First-principles data

compound, symmetry, case, method, remark, result, experimental value
tetragonal Ti5Cu3, P4/mmm, -, r²SCAN+rVV10, -, shear modulus 53 GPa; Young's modulus 140 GPa, -
monoclinic Cd2Ge2As3P(100), C2, -, DFT (r2SCAN), -, surface energy 0.7 J/m2, -
hexagonal GaZr4N3(10-10), P6_3/mmc, -, DFT (r2SCAN), -, work function 3.0 eV, -
tetragonal LiNi4Ge2, P4_2/mnm, -, DFT (r2SCAN), -, density 7.13 g/cm³; energy above competing phases 20 meV/atom; cohesive energy 4.27 eV/atom; states at Fermi level 0.47 per eV per atom, -
rhombohedral ordered Hf0.25Zr0.75N, R-3m, -, DFT (r2SCAN), -, volume 12 Å³/atom, -
tetragonal La2Cu2Al(201), P4/mbm, -, r²SCAN+rVV10, -, surface energy 1.1 J/m2, -
monoclinic Sc3Se2S2(31-1), C2/m, -, r²SCAN+rVV10, -, surface energy 0.7 J/m2, -
MgCoOS, P63mc, (11-22) surface, r²SCAN+rVV10, may be polar, surface energy 1.1 J/m2, -
Cs3CuS2, R-3c, (11-20) surface, r²SCAN+rVV10, -, ionization potential 2.2 eV, -
tetragonal La2Ni4CuGe3, P-4m2, -, DFT (r2SCAN), -, density 7.85 g/cm³; energy above competing phases 2 meV/atom; cohesive energy 4.78 eV/atom; states at Fermi level 0.67 per eV per atom, -
orthorhombic TiP2(011), Pnma, -, DFT (r2SCAN), -, work function 4.9 eV, -
monoclinic Hf15Cr16Si16, Cm, nonmagnetic calculation, DFT (r2SCAN), -, formation energy -0.5 eV/atom, -
tetragonal Sr2Sb, I4/mmm, -, r²SCAN+rVV10, -, volume 37 Å³/atom, volume = 36.29 Å³/atom (diffraction)
Y2O2(O2), C2/m, (11-1) surface, DFT (r2SCAN), -, semilocal ionisation energy 5.86 eV; semilocal electron affinity 1.50 eV, -
LaNi5As3, Cmcm, -, DFT (r2SCAN), -, volume 15 Å³/atom, LaNi5As3 (Pnma): volume = 14.85 Å³/atom (diffraction)
AgIn3P2Te2, P-4m2, interstitial In, r²SCAN+rVV10, -, volume that one added In atom takes up 26.4 Å³; change of the cell's net moment with one In atom added 0.00 μB, -
Hf4RuCu, F-43m, -, DFT (r2SCAN), -, volume 19 Å³/atom, -
monoclinic Sr4Ti5Si4O22, C2/m, -, DFT (r2SCAN), -, density 4.11 g/cm³; energy above competing phases -8 meV/atom; cohesive energy 6.51 eV/atom, -
orthorhombic La2Sc2O5(010), Imma, -, DFT (r2SCAN), "on the ScO side of (010), next to Sc", barrier to splitting adsorbed CH4 in r2SCAN 0.75 eV; barrier to splitting gaseous CH4 in r2SCAN 0.531 eV; energy of CH4's fragments side by side in r2SCAN -1.26 eV; transition-state energy for splitting CH4 in r2SCAN 0.53 eV, -
rhombohedral Sb3AsTe6, R3m, -, DFT (r2SCAN), -, magnetic moment 0.0 μB/atom, -
orthorhombic La3Cu4Ga4, Immm, -, DFT (r2SCAN), -, bulk modulus 79 GPa, -
Hf2SnN MAX phase, -, -, DFT (r2SCAN), -, shear modulus 84 GPa; Young's modulus 216 GPa, -
delafossite AgScO2, R-3m, neutral O vacancy, DFT (r2SCAN), -, change of the net moment by a vacancy 0.00 μB, -
NbTc2Ge, Fm-3m, (110) surface, RPBE, -, adsorption energy of H by RPBE -0.63 eV; adsorption energy of S by RPBE -2.96 eV; adsorption energy of H less that of S by RPBE 2.34 eV, -
orthorhombic Sr3AlGe2, Pnma, -, DFT (r2SCAN), -, formation energy -0.6 eV/atom, -
rhombohedral ScZr4Se8, R-3m, -, DFT (r2SCAN), -, volume 24 Å³/atom, -
monoclinic CaHf4N6, C2/m, -, DFT (r2SCAN), -, density 9.73 g/cm³; energy above competing phases 87 meV/atom; cohesive energy 6.89 eV/atom, -
orthorhombic LaTaON2, Fmmm, -, "a learned potential, harmonic, on a structure that the potential relaxed and DFT didn't", -, "lowest optical phonon at Γ (negative if imaginary) by a learned potential -213 cm⁻¹; highest phonon at Γ without the LO shift by a learned potential 917 cm⁻¹; lowest phonon among the waves that double the cell (negative if imaginary) by a learned potential -142 cm⁻¹; most imaginary phonon (negative, or 0 if there is none) by a learned potential -213 cm⁻¹; top of the phonon spectrum by a learned potential 917 cm⁻¹", -
monoclinic MgPTe3, C2/m, -, hybrid DFT (HSE06), -, calculated band gap 1.5 eV, -
monoclinic Y6GaS5, C2/m, -, r²SCAN+rVV10, -, magnetic moment 0.0 μB/atom, -
Ta5AuS, F-43m, -, DFT (r2SCAN), -, magnetic moment 0.0 μB/atom, -
trigonal LiAgTiF6, P-31c, -, r²SCAN+rVV10, -, volume 13 Å³/atom, -